DFT results

Crystal & Space group & Case & Method & Remark & Result & experiment \\
\hline
InGaNAs & P3m1 & (11-20) surface, 7.1 Å film & GGA-PBE & doubtful: it includes the strain energy of another functional's geometry & surface energy σ -0.29 J/m^2 & - \\
antimony selenide & No. 62 & freestanding sheet, 2L & PBEsol+D3 & - & hole eff. mass (directional harmonic avg.) 0.573 m₀ & - \\
As2 Ga2 In1 Sb1 & No. 156 & - & LDA & doubtful & density of states within about 0.4 eV of the Fermi energy 0.047 states/eV per atom & - \\
GaAlO3 & P1 & neutral Al-on-Ga antisite (6-fold site), 30-atom cell, from the pure elements & GGA-PBE & - & formation energy E_f -3.01 eV & - \\
Hg2 Mg1 & - & film, in (001) orientation,, slab thickness of about 14 Å, indexed in the ordered cell, Hg atoms nearest the surface replaced with Pb & r²SCAN & - & work function 3.68 eV & - \\
Hf1 O8 Ti1 Zr2 & No. 42 & nitrogen replacing oxygen (4-fold site), substitution level 1/16 & GGA-PBE & doubtful: it includes the strain energy of another functional's geometry & substitutional energy 4.96 eV & - \\
molybdomenite (lead selenite) & - & (001) face, 19.2 Å thick & r²SCAN & - & surface energy σ 0.18 J/m^2 & - \\
iron & No. 225 & substitutional nickel atom, substitution level 1/27 & GGA-PBEsol & doubtful & length of lattice vector a 3.405 Å; ⟨dNN⟩ (dopant site, 12-fold coordination) 2.431 Å; per-atom volume change ΔV/V0 0.170 % & - \\
mitrofanovite Pt3Te4 & R-3m & neutral Pt vacancy (next to 3 Pt and 3 Te), 28-atom cell & GGA-PBE & - & average displacement of first-nearest-neighbor atoms away from the defect site -0.165 Å; maximum host-atom displacement 0.252 Å & - \\
Si5Ge3 & P-43m & - & GGA-PBEsol & - & Debye temperature ΘD from the average sound velocity 484.1 K & - \\
monoclinic nickel diphosphide & - & - & r²SCAN & doubtful: the k-points may have missed a band edge, or a crossing of bands & calculated energy gap 0.62 eV & band gap 0.73 eV (optical absorption edge at room temperature) \\
β-silicon nitride & - & bismuth replacing silicon, substitution level 1/12 & GGA-PBE & - & calculated largest Eg near the Fermi energy 1.690 eV; calculated gap between the highest occupied and lowest unoccupied levels 0.000 eV & undoped Si3N4 (amorphous): band gap 5.0 eV (stoichiometric) \\
Al3 In3 N8 Y2 & No. 35 & - & GGA-PBE & - & bulk modulus 136 GPa & - \\
Al3 Co1 & No. 221 & (111) face, 10.9 Å thick & GGA-PBEsol & - & average nearest-neighbor distance ⟨dNN⟩ 2.563 Å; height difference between the highest and lowest nuclei in the film 8.929 Å; closest atom–atom distance 2.499 Å & - \\
chalcopyrite AgGaS2 & I-42d & (110) surface, 4.1 Å film & GGA-PBE & - & surface energy σ 0.28 J/m^2 & - \\
ordered Ga₀.₅Al₁.₅O₃ & No. 146 & neutral oxygen vacancy (site 1 of 2), calculated in a cell of 40 atoms & GGA-PBEsol & - & average displacement of first-nearest-neighbor atoms away from the defect site -0.070 Å; maximum host-atom displacement 0.517 Å & - \\
Fe1 Ni1 & - & film, in (101) orientation,, around 10 Å thick, {111} surface in the parent cubic setting, substitutional Ru on the outermost Fe sites & GGA-PBE & - & density of states within about 0.2 eV of the Fermi energy 1.044 states/eV per atom; spin polarization near EF -17.90 %; largest local spin magnetic moment μ_spin 2.749 μ_B & - \\
Al1 Cr3 Ga1 Mn1 & No. 99 & (110) face, 6.1 Å thick & GGA-PBEsol & doubtful & average nearest-neighbor distance ⟨dNN⟩ 2.364 Å; height difference between the highest and lowest nuclei in the film 4.777 Å; closest atom–atom distance 2.226 Å & - \\
Ti3O & P-31c & neutral O vacancy (site 2 of 2), 48-atom cell, Ti-rich & r²SCAN & - & formation energy E_f -0.11 eV & - \\
Al2 Ga1 Sb3 & No. 44 & - & SevenNet-0+D3(BJ) (machine-learned potential) & - & volume 29.1 Å³/atom & - \\
Ag3 Ti1 & No. 44 & - & GGA-PBE & - & crystal density 8.759 g/cm^3; average nearest-neighbor distance ⟨dNN⟩ 2.864 Å; length of lattice vector a 2.864 Å; unit cell dimension b 9.732 Å; lattice parameter c 5.054 Å; mean separation ⟨d⟩ between titanium and its 12 closest neighbors 2.923 Å & - \\
O6 Sn1 Sr2 Zr1 & No. 12 & - & optB86b-vdW & - & me* 0.51 m₀ & - \\
S1 Se1 Ta1 & No. 160 & freestanding sheet, 4L & LDA & doubtful & work function 5.98 eV & - \\
B2 Fe1 Ni1 & No. 31 & (100) face, 6.1 Å thick & LDA & doubtful & work function 5.24 eV & - \\
Cu & - & (110) film, about 9 Å thick, with Au for the outermost Cu & GGA-PBEsol & doubtful & density of states within about 0.2 eV of the Fermi energy 0.283 states/eV per atom & - \\
enargite-type copper thiophosphate & - & - & GGA-PBE & - & volume 17.8 Å³/atom & volume 17.52 Å³/atom (diffraction) \\
In2Ga4PSb5 & Pm & Mg substituting for In (next to 4 Sb), 1 in 4 & GGA-PBE & - & substitutional energy 0.00 eV & - \\
CsRbCl2 & P-3m1 & (10-10) surface, 12.0 Å film & GGA-PBEsol & - & surface energy σ 0.16 J/m^2 & - \\
Nb1 O8 Ti2 V1 & No. 1 & - & LDA & - & length of lattice vector a 3.764 Å; unit cell dimension b 6.385 Å; lattice parameter c 6.459 Å & - \\
As2 In3 P1 & No. 25 & germanium replacing phosphorus, substitution level 1/4 & SCAN & doubtful: it includes the strain energy of another functional's geometry & substitutional energy 1.34 eV & - \\
InGa3N4 & Pm-3m & - & LDA & doubtful & density of states within about 0.4 eV of the Fermi energy 0.077 states/eV per atom & - \\
S2 Se2 Te1 Zn5 & No. 44 & (100) face, 8.0 Å thick & HSE03 & - & calculated energy gap 2.30 eV & - \\